First-principles data

Task: estimate the BEEF-vdW result for AlP (space group P42/mnm) (+0.5% biaxial strain in the (100) plane).
Answer: volume 21.9 Å³/atom

Task: estimate the r²SCAN result for Nb$_{4}$V (space group R-3m, #166).
Answer: volume 17.1 Å³/atom

Q: What does PET-MAD-S 1.6 (machine-learned potential) give for c-BN (under uniaxial strain of -2.4% in the [001] direction)?
A: The volume is 5.8 Å³/atom.
Experiment gives unstrained BN (F-43m) a volume of 5.91 Å³/atom (diffraction).

Q: What does r²SCAN give for triclinic In2GaAlSb3P (space group P1)?
A: The volume is 29.4 Å³/atom.

Q: What does rVV10 give for anorpiment (As$_{2}$S$_{3}$)?
A: The volume is 25.2 Å³/atom.
When it is measured, the volume is 24.42 Å³/atom (diffraction).

Task: estimate the HSE03 result for In$_{4}$AuNiCa$_{2}$ (space group Amm2, #38).
Answer: volume 22.8 Å³/atom

Q: What does PBEsol give for IrNaS$_{2}$ (space group R-3m, #166)?
A: The volume is 17.5 Å³/atom.

Task: estimate the SevenNet-0 (machine-learned potential) result for kesterite SnCu$_{2}$BeS$_{4}$.
Answer: volume 18.7 Å³/atom

Q: What does HSE06 give for Y$_{4}$NS$_{3}$ (space group I4/mmm, #139)?
A: The volume is 19.4 Å³/atom.

Q: What does r²SCAN give for AlBAs$_{2}$ (space group P-4m2, #115)?
A: The volume is 18.0 Å³/atom.

Task: estimate the PBEsol result for RhPt$_{3}$Mo$_{4}$ (space group Cmm2, #35).
Answer: volume 14.7 Å³/atom

Task: estimate the PBEsol result for Zn$_{2}$InZr (space group P4/mmm, #123).
Answer: volume 17.7 Å³/atom